First-principles data

crystal, symmetry, system, observed, theory, remark, top zone-centre optical mode [cm⁻¹]
bismuth sulphide, R-3m, -, -, rev-vdW-DF2, without LO-TO splitting, 259
moly disulfide, -, freestanding sheet, -, MACE-MPA-0 (machine-learned potential), without LO-TO splitting, 449
stannic selenide, -, freestanding sheet, -, PBEsol, without LO-TO splitting, 258
tin(IV) oxide, I4_1/amd, in the TiO2 lattice, "unstrained SnO2 (rutile, P42/mnm): highest zone-centre phonon = 779.5 cm⁻¹ (powder, 80 K, Raman spectroscopy)", r2SCAN, without LO-TO splitting, 997
CsPbBr2I, P4/mmm, "biaxial ε_∥ = +1.6%, (100) plane", -, PBEsol, without LO-TO splitting, 87
VMoN2, P-6m2, -1% biaxial strain in the (0001) plane, -, MACE-MPA-0 (machine-learned potential), without LO-TO splitting, 583
3R-MoSSe, R3m, uniaxially strained by +3% along [11-20], "MoSSe (P3m1): highest zone-centre phonon = 442 cm⁻¹ (film, 1 layer, 10 K, Raman)", GFN1-xTB (tight binding), without LO-TO splitting, 359
Al2Sn, I4/mmm, -, -, PET-OMAD-S (machine-learned potential), doubtful: it relaxed to a cell whose proportions differ from the given one's by over 8%; without LO-TO splitting, 259
TiBiO3, R-3, -, -, SevenNet-0+D3(BJ) (machine-learned potential), doubtful: it relaxed to a cell whose proportions differ from the given one's by over 8%; without LO-TO splitting, 616
Mg4SiGe, R-3m, "biaxial ε_∥ = -0.8%, (0001) plane", -, PET-MAD-S 1.6 (machine-learned potential), without LO-TO splitting, 302
zinc-blende cadmium(II) selenide, F-43m, "biaxial ε_∥ = +1%, (001) plane", "unstrained CdSe (zincblende, F-43m): zone-centre TO phonon = 169 cm⁻¹ (300 K)", PBEsol, without LO-TO splitting, 166
HfZrTi2S8, P3m1, -, -, PET-MAD-S 1.6+D3(BJ) (machine-learned potential), without LO-TO splitting, 379